{"formula": "monoclinic SRO", "sg": "P2₁/m", "xc": "MACE-MPA-0 (machine-learned potential)", "remark": "without LO-TO splitting", "top zone-centre optical mode [cm⁻¹]": 675}
{"formula": "hexagonal Np-Al-Ga compound NpAlGa", "sg": "P6/mmm", "case": "40% unlike-species pairs, P6/mmm ordering", "xc": "DFT (LDA)", "net spin moment [Bohr magnetons per atom]": 1.07}
{"formula": "orthorhombic calcium cadmium oxide (CaCd₂O₃)", "sg": "Cmmm", "xc": "rev-vdW-DF2", "remark": "doubtful: it includes the strain energy of another functional's geometry", "heat of formation [eV/atom]": -1.55}
{"formula": "Sr2Pd3CuBi4", "sg": "P-4m2", "case": "-0.8% uniaxial strain along [100]", "xc": "HISS", "mean density of states in a window of roughly ±0.2 eV centred on EF [states/eV per atom]": 0.379, "energy relative to the unstrained structure [meV atom⁻¹]": 0.134, "uniaxial tensile stress (negative in compression) [GPa]": -0.237}
{"formula": "trigonal Cd1 Cs1 Fe1 H6 Rb1", "sg": "P3m1", "xc": "DFT-HSE06", "bulk modulus K [GPa]": 23}
{"formula": "tetragonal Co-Ag-Al compound Co₃AgAl₄", "sg": "P4/mmm", "case": "at 6 GPa", "xc": "DFT-HSE06", "remark": "doubtful: the k-mesh, or the interpolation on it, may be too coarse", "mean density of states in a window of roughly ±0.2 eV centred on EF [states/eV per atom]": 0.268}
{"formula": "ilmenite nickel titanate", "case": "uniaxially strained by +1% along [0001]", "xc": "PBEsol+DMFT", "long-time d-shell moment in the paramagnet (maximum over sites) [Bohr magnetons]": 1.858, "largest instantaneous d-electron local moment [Bohr magnetons]": 1.900}
{"formula": "cubic W-Rh compound WRh₃", "sg": "Pm-3m", "xc": "DFT-HSE06", "heat of formation [eV/atom]": -0.31}
{"formula": "Ag3TlZrS4", "sg": "P-43m", "case": "+1% biaxial strain in the (001) plane, other dimensions held", "xc": "DD-PBE0", "calculated direct gap Eg,dir [eV]": 3.659}
{"formula": "orthorhombic Bi2 S2 Te1", "sg": "Immm", "xc": "DFT-PBEsol", "atomic volume [Å³/atom]": 31.8}
{"formula": "cubic Pd-Cd compound Pd₃Cd₇", "sg": "Im-3m", "xc": "DFT-PBEsol", "calculated VBM–CBM gap [eV]": 0.00}
{"formula": "monoclinic C₆H₉InF₃NO", "sg": "P2₁/c", "xc": "DFT (LDA)", "calculated VBM–CBM gap [eV]": 3.70}
{"formula": "tetragonal ordered BaMg₂Zn₀.₅Cd₀.₅Ni", "sg": "P4mm", "xc": "DFT-PBEsol", "bulk modulus K [GPa]": 40}
{"formula": "hexagonal perovskite barium nickelate", "case": "biaxial ε∥ = +2%, (0001) plane", "xc": "DFT-HSE06", "calculated direct gap Eg,dir [eV]": 3.218, "hole effective mass (harmonic mean over directions) [m₀]": 5.065, "mean in-plane stress σ∥ (positive = tensile) [GPa]": 4.013}
{"formula": "cubic manganese ruthenium rhodium germanide (MnRuRhGe)", "sg": "F-43m", "xc": "DFT-PBEsol", "lowest optical phonon frequency at Γ (imaginary shown as negative) [cm⁻¹]": 192.0}
{"formula": "rhombohedral Al7 As3 P4", "sg": "R3m", "xc": "DFT-PBEsol", "heat of formation [eV/atom]": -0.51}
{"formula": "monoclinic Co-Pt compound Co₃Pt₈", "sg": "C2/m", "case": "in the Co₃Ni₈ lattice", "xc": "DFT-r2SCAN", "mean density of states in a window of roughly ±0.4 eV centred on EF [states/eV per atom]": 0.760, "DOS spin polarization near EF [%]": -16.66, "maximum atom-resolved spin moment [Bohr magnetons]": 1.704}
{"formula": "trigonal Cu-Ag-Au-In compound CuAg₃Au₃In₅", "sg": "P3m1", "xc": "HSEsol", "mean density of states in a window of roughly ±0.4 eV centred on EF [states/eV per atom]": 0.323}
{"formula": "orthorhombic ordered In₀.₂₅Al₀.₇₅As₀.₇₅P₀.₂₅", "sg": "Amm2", "case": "[100]–[001] shear strain: +3%", "xc": "PBE0", "calculated direct gap Eg,dir [eV]": 2.497, "median ħω of optical transitions [eV]": 5.793}
{"formula": "hexagonal V-Pd compound VPd₃", "sg": "P6₃/mmc", "xc": "DFT-r2SCAN", "heat of formation [eV/atom]": -0.29}
{"formula": "triclinic O2 S2 Sb4 Se1 Te1", "sg": "P-1", "case": "100% unlike-species pairs, P-1 ordering", "xc": "r2SCAN+D3(BJ)", "conduction-band effective mass [m₀]": 0.26}
{"formula": "FeCo3Ni4", "sg": "Immm", "xc": "PBEsol+DMFT", "long-time d-shell moment in the paramagnet (maximum over sites) [Bohr magnetons]": 2.237, "largest instantaneous d-electron local moment [Bohr magnetons]": 2.597}
{"formula": "orthorhombic titanium hafnium vanadium oxide (TiHf₂VO₈)", "sg": "C222", "case": "biaxial ε∥ = +2%, (100) plane", "xc": "DFT-PBEsol", "net spin moment [Bohr magnetons per atom]": 0.08}
{"formula": "HfMo3C2N2", "sg": "R-3m", "xc": "DFT-PBEsol", "mean density of states in a window of roughly ±0.2 eV centred on EF [states/eV per atom]": 0.707}
{"formula": "orthorhombic potassium neptunium telluride (KNp₂Te₆)", "sg": "Immm", "xc": "DFT (LDA)", "remark": "doubtful: the k-mesh, or the interpolation on it, may be too coarse", "net spin moment [Bohr magnetons per atom]": 0.68}
{"formula": "tetragonal Ca-Rh compound Ca₂Rh", "sg": "I4/mmm", "xc": "optB88-vdW", "remark": "doubtful", "average Fermi velocity [10⁵ m/s]": 5.477}
{"formula": "Ga7AlN8", "sg": "Cm", "case": "at 8 GPa", "xc": "HSE06@PBE", "calculated direct gap Eg,dir [eV]": 3.719}
{"formula": "triclinic C₆H₁₄Cl₂N₂O₂Zn", "sg": "P-1", "case": "at 3 GPa", "measured": "C6H14Cl2N2O2Zn (P-1) at ambient pressure: volume 11.14 Å³/atom (150 K, diffraction)", "xc": "rVV10", "atomic volume [Å³/atom]": 9.0}
{"formula": "trigonal lithium hexafluorostannate", "sg": "P321", "case": "biaxial ε∥ = -1%, (10-10) plane", "xc": "DFT-r2SCAN", "remark": "doubtful: the cell may not be fully relaxed", "hole effective mass (harmonic mean over directions) [m₀]": 8.920, "energy relative to the unstrained structure [meV atom⁻¹]": 0.604, "mean in-plane stress σ∥ (positive = tensile) [GPa]": -0.916}
{"formula": "tetragonal Pt-Ni-Ag compound Pt₅Ni₄Ag", "sg": "P4/mmm", "xc": "PET-OMat-S (machine-learned potential)", "atomic volume [Å³/atom]": 14.0}
{"formula": "tetragonal Ti-Mo-Fe compound Ti₆MoFe", "sg": "I4/mmm", "case": "uniaxially strained by +1.5% along [001]", "xc": "DFT-r2SCAN", "calculated VBM–CBM gap [eV]": 0.00}
{"formula": "orthorhombic ordered Sc₀.₆In₀.₄N", "sg": "Immm", "case": "biaxial ε∥ = +1.5%, (100) plane", "xc": "DFT-r2SCAN", "lowest optical phonon frequency at Γ (imaginary shown as negative) [cm⁻¹]": 107.6, "ε∞ (isotropic average)": 8.765, "zero-frequency electronic refractive index (directional average)": 2.961}